Calculated properties

formula; space group; experiment; theory; remark; theoretical band gap [eV]
In2SnO5; Cmcm; -; HSE06 hybrid DFT; -; 2.98
Sr2CeO4; Pbam; -; HSE06 hybrid DFT; -; 4.28
MnFeSi2; P21; -; r2SCAN meta-GGA; -; 0.00
Mg2Cd2Te3Se; Cm; -; HSE06 hybrid DFT; -; 2.13
BeSnP2; I-42d; -; HSE06+D3; -; 1.55
Tb4PTe3; Cmmm; -; r2SCAN meta-GGA; 4f levels left out; 0.00
Fe5Ni; Cmmm; -; r2SCAN meta-GGA; -; 0.00
Na2Au3Bi5; Ibam; -; HSE06 with spin-orbit coupling; -; 0.00
Cu2GaAlSeS3; P1; -; r2SCAN meta-GGA; -; 1.50
In8Sb(AsF6)7F6; R-3; -; HSE06 hybrid DFT; -; 4.35
In2V2O7; C2/m; -; HSE06 hybrid DFT; -; 1.28
Sr5Nb4O15; P-3c1; band gap = 4.04 eV (powder, diffuse reflectance onset); G0W0 with spin-orbit coupling; -; 4.75